Simulation summary

GGA-PBEsol predicts that MgIr2O4 in #227 (+1% biaxial strain in the (001) plane) (remark: without LO-TO splitting) has a highest Γ-point phonon frequency of 563 cm^-1.
DFT-LDA gives PdNi in R-3m a density of states N(E) averaged over approximately EF ± 0.2 eV of 1.637 states/eV per atom, a mean Fermi speed of 2.905 10⁵ m/s, a spin polarization near the Fermi level of -70.79 % and a largest on-site spin moment of 0.759 μ_B.
HSE06@PBE gives CaIrO3-type Ga2O3 in Cmcm a calculated band gap of 3.07 eV. In the lab, Ga2O3 (β, monoclinic) shows a band gap of 4.6 eV (direct, approximate).
GGA-PBEsol predicts that SrAl2ZrO6 in P4/mmm (remark: doubtful) has a reciprocal of the direction-averaged inverse hole effective mass of 0.783 mₑ.
GGA-PBE gives Y3InAlN5 in #8 an average electron effective mass of 0.30 mₑ.
rev-vdW-DF2 predicts that SnCdS2 in #99 has an a-axis lattice constant of 5.030 angstrom, a c-axis length of 3.855 angstrom, a density of 5.026 g/cm^3, an average nearest-neighbor distance ⟨dNN⟩ of 2.645 angstrom, a shortest Cd–neighbor distance in the first coordination shell of 2.586 angstrom and a maximum distance from Cd to its first-shell neighbors of 2.586 angstrom.
GGA-PBE gives ordered GaP0.5As0.5 in #156 (remark: without LO-TO splitting) a highest Γ-point phonon frequency of 336 cm^-1.
MEAM (force field) gives Fe5Co2MnNi2 in #123 (-3% uniaxial strain along [100], other dimensions held) an E_strained − E_unstrained of 7.273 meV atom⁻¹ and a uniaxial stress (tension positive) of -6.892 GPa.
GGA-PBE gives barium carbide in #139 (on the lattice of SrC2) a minimum optical phonon frequency ω_min at the Γ point (imaginary modes negative) of 118.5 cm^-1 and a one-third of the trace of the high-frequency dielectric tensor of 3.939.
r²SCAN gives B2CoNi in #123 a calculated band gap of 0.00 eV.
rev-vdW-DF2 gives Ge2Si in #119 (+1% biaxial strain in the (110) plane) a mean atomic volume of 23.0 Å^3/atom.
GGA-PBE predicts that Co2PdNi4 in #166 (-1.2% biaxial strain in the (0001) plane) has a density of states N(E) averaged over approximately EF ± 0.2 eV of 1.332 states/eV per atom, a spin polarization near the Fermi level of -74.28 %, a largest on-site spin moment of 1.781 μ_B, an E_strained − E_unstrained of 4.398 meV atom⁻¹ and a mean in-plane stress σ∥ (positive = tensile) of -5.254 GPa.
GGA-PBEsol predicts that half-Heusler MnPtSn in #216 (-2% biaxial strain in the (111) plane) has a mean atomic volume of 18.8 Å^3/atom. When unstrained MnPtSn (F-43m) is measured, the volume is 20.47 Å³/atom (diffraction).
MS2 predicts that ordered Ge0.75Si1.25C in #6 has a density of states N(E) averaged over approximately EF ± 0.4 eV of 0.159 states/eV per atom.
GW (G₀W₀@PBEsol) predicts that ScAl3N4 in P3m1 has a calculated band gap of 4.44 eV.
GGA-PBEsol predicts that YSc2AlN4 in #25 has a calculated minimum direct band gap of 0.250 eV.
GGA-PBE gives Ta3Ge2Si4 in #5 (+2% uniaxial strain along [100]) a mean atomic volume of 15.4 Å^3/atom.
r²SCAN gives half-Heusler NbFeBi a mean atomic volume of 18.4 Å^3/atom.
GGA-PBEsol predicts that hexagonal lanthanum oxysulfide in #164 (-2.4% uniaxial strain along [0001]) has an a-axis lattice constant of 4.045 angstrom, a c-axis length of 6.707 angstrom, a density of 5.974 g/cm^3, an average nearest-neighbor distance ⟨dNN⟩ of 2.486 angstrom, a shortest La–neighbor distance in the first coordination shell of 2.360 angstrom and a maximum distance from La to its first-shell neighbors of 2.414 angstrom. Experiment gives unstrained La2O2S (P-3m1) a density of 5730 kg/m³. Experiment gives unstrained La2O2S (hexagonal, P-3m1) a = 4.04 Å.
GGA-PBEsol predicts that Li3Cd in Fm-3m (+0.75% uniaxial strain along [111]) has a mean atomic volume of 17.8 Å^3/atom.
PET-MAD-S 1.6 (machine-learned potential) predicts that BaTiTe3 in #194 (+2% biaxial strain in the (0001) plane, other dimensions held) has an E_strained − E_unstrained of 6.348 meV atom⁻¹ and a mean in-plane stress σ∥ (positive = tensile) of 1.502 GPa.
PET-OMat-S (machine-learned potential) gives La2FeO4 in #139 a mean atomic volume of 13.9 Å^3/atom.
optB88-vdW predicts that Sc2YN3 in #71 has a mean atomic volume of 12.6 Å^3/atom.
PET-OMat-S (machine-learned potential) gives V3ReS4Se4 in #187 (remark: doubtful: it includes the strain energy of another functional's geometry) a ΔHf of -0.62 eV per atom.